pyrite-type PtBi2; PBEsol; volume per atom 25 Å^3/atom [experiment: volume 25.08 Å³/atom (diffraction)]
LaPt4AuGa2 (R-3m); PBEsol; volume per atom 18 Å^3/atom
TaPd (P4/nmm), +3% (001) biaxial strain; PET-MAD-S 1.6 (machine-learned potential); volume per atom 17 Å^3/atom
Cd3MgS2Te2 (Pmm2), -0.8% biaxial strain in the (100) plane; r2SCAN; volume per atom 29 Å^3/atom